First-principles data

F2NO3Re2 in Pmmm, orthorhombic was studied in r2SCAN+rVV10, where its mean atomic volume equals 14.0 A^3/atom.
IrNbNi2 in Pmmn, orthorhombic was studied in PBEsol, where its mean atomic volume equals 12.9 A^3/atom.
S3Sr in P-42_1m, tetragonal was studied in r2SCAN, where its mean atomic volume equals 22.6 A^3/atom.
Ca6GeNi in Amm2, orthorhombic was studied in r2SCAN, where its mean atomic volume equals 31.9 A^3/atom.
CaF3NbO2 in Cc, monoclinic was studied in r2SCAN, where its mean atomic volume equals 15.0 A^3/atom.
Within PBE, Ac2Se in P4/nmm is found to have a mean atomic volume of 38.1 A^3/atom.
Within r2SCAN, KO5SiTa in Imm2, orthorhombic (no spin) is found to have a mean atomic volume of 13.8 A^3/atom.
Within HSE06, Au2CaO4 in I4_1/a, tetragonal is found to have a mean atomic volume of 13.0 A^3/atom. When it is measured, the volume is 12.86 Å³/atom (diffraction).